KVBr$_5$Cl (space group Imm2, No. 44) by DFT-PBEsol (remark: doubtful) → average electron effective mass 1.38 mₑ
In$_4$GaP$_2$Sb$_3$ (space group R3m, No. 160), +2.4% biaxial strain in the (0001) plane, other dimensions held by PET-OMat-S (machine-learned potential) → lowest zone-center optical phonon frequency (negative if imaginary) 26.78 cm⁻¹
Ti$_2$CN$_4$ (space group P$\bar{3}$m1, No. 164) by r2SCANh+SOC → calculated energy band gap 1.79 eV
Sb$_2$Se$_3$ (space group P$\bar{3}$m1, No. 164) by rVV10 → volume per atom 28.9 A^3/atom; vs lab value: Sb2Se3 (Pnma): volume = 26.92 Å³/atom (diffraction)
Hg2AsI2 (space group P-1), at 8 GPa by r2SCAN+D3(BJ) → calculated energy band gap 0.78 eV
MgZnSi2Sb3P (space group P1), -1.6% uniaxial strain along [001] by DFT-PBEsol → lowest zone-center optical phonon frequency (negative if imaginary) 50.33 cm⁻¹
PtPd2Cd (space group P4/mmm) by DFT-PBEsol (remark: without LO-TO splitting) → highest Γ-point phonon frequency 207 cm⁻¹
Co$_2$Pt (space group P$\bar{3}$m1, No. 164) by hybrid DFT (HSE06) (remark: doubtful: the run may have ended in a false, metastable or unconverged electronic or spin state) → volume per atom 13.3 A^3/atom
Be$_2$MgHgSe$_4$ (space group I$\bar{4}$, No. 82) by PET-OMat-S (machine-learned potential) (remark: without LO-TO splitting) → highest Γ-point phonon frequency 486 cm⁻¹
YSi (space group P2$_1$/m, No. 11) by GAM → density of electronic states g(E) within roughly 0.4 eV on either side of the Fermi level 0.517 states/eV per atom
RbKNaP (space group P6$_3$mc, No. 186) by DFT-PBEsol → volume per atom 31.4 A^3/atom
Hf3S4Te2 (space group P-3m1) by rVV10 → lattice parameter along the a axis 3.769 angstrom, cell length c 18.63 angstrom, calculated density 6.658 g/cc, avg. NN distance r$_{NN}$ 2.647 angstrom
Ba$_2$Tl$_2$O$_5$ (space group Ima2, No. 46) by DFT (r2SCAN) → lowest zone-center optical phonon frequency (negative if imaginary) -292.0 cm⁻¹
GaAlAsN (space group Pmc2$_1$, No. 26) by TPSS (remark: doubtful: it includes the strain energy of another functional's geometry) → ΔE$_f$ -0.47 eV atom⁻¹
Hf$_6$CNO (space group P312, No. 149), -3% uniaxial strain along [1-100] by DFT-PBEsol → lowest zone-center optical phonon frequency (negative if imaginary) 89.78 cm⁻¹
Sc$_2$InAlC (space group P4/mmm, No. 123) by DFT (r2SCAN) → ρ(300 K) 27.6 μΩ·cm
cubic Laves phase TaCr$_2$ by DFT-PBEsol (remark: without LO-TO splitting) → highest Γ-point phonon frequency 421 cm⁻¹
Cu$_2$Ga$_3$ (space group P$\bar{3}$m1, No. 164), on the lattice of Cu2Al3 by r2SCAN-L → density of electronic states g(E) within roughly 0.2 eV on either side of the Fermi level 0.354 states/eV per atom
Tl$_2$HSBr (space group P2$_1$/m, No. 11) by HLE17 → directionally averaged hole effective mass (harmonic mean) 1.161 mₑ
Cu4SnGeS6 (space group Cm), +3% biaxial strain in the (100) plane by DFT (r2SCAN) → strain energy 15.69 meV atom⁻¹, average in-plane normal stress (+ tensile, − compressive) 4.198 GPa
InB$_3$N$_4$ (space group P$\bar{4}$3m, No. 215) by DFT (LDA) → directionally averaged hole effective mass (harmonic mean) 0.982 mₑ
Na$_4$Se$_3$S (space group P3m1, No. 156) by DFT (LDA) (remark: without LO-TO splitting) → highest Γ-point phonon frequency 339 cm⁻¹
Si$_4$GeC$_3$ (space group P$\bar{4}$3m, No. 215), -1.6% biaxial strain in the (001) plane by optB88-vdW → density of electronic states g(E) within roughly 0.2 eV on either side of the Fermi level 0.119 states/eV per atom, strain energy 6.569 meV atom⁻¹, average in-plane normal stress (+ tensile, − compressive) -5.135 GPa
TaMoIr$_2$ (space group I$\bar{4}$m2, No. 119) by DFT-PBEsol → volume per atom 15.1 A^3/atom
K2HfTeO6 (space group Fm-3m) by SevenNet-l3i5 (machine-learned potential) → lowest zone-center optical phonon frequency (negative if imaginary) 129.1 cm⁻¹
FeBe3 (space group P4/mmm) by DFT (r2SCAN) (remark: not the ground state) → volume per atom 8.5 A^3/atom
RuAl$_5$ (space group I4/mcm, No. 140), on the lattice of CoAl5 by DFT-PBEsol → calculated energy band gap 0.00 eV
Ca$_3$CuAl$_3$Ge$_2$ (space group P$\bar{6}$2m, No. 189) by AM05 → volume per atom 19.9 A^3/atom
LaIr$_2$Ga$_2$ (space group I4/mmm, No. 139) by DFT (r2SCAN) → compression modulus 127 GPa
YZrIn$_2$ (space group Fm$\bar{3}$m, No. 225) by DFT-PBEsol (remark: without LO-TO splitting) → highest Γ-point phonon frequency 161 cm⁻¹
CsNaZn$_2$P$_2$ (space group P4mm, No. 99) by DFT (LDA) → directionally averaged hole effective mass (harmonic mean) 0.423 mₑ, G$_H$ 12.84 GPa, E$_{VRH}$ 33.83 GPa, C$_{11}$ 93.54 GPa, C$_{12}$ 11.06 GPa
ZnSe, +1.5% uniaxial strain along [110] by DFT (r2SCAN) → strain energy 1.277 meV atom⁻¹, uniaxial stress σ (positive in tension) 1.193 GPa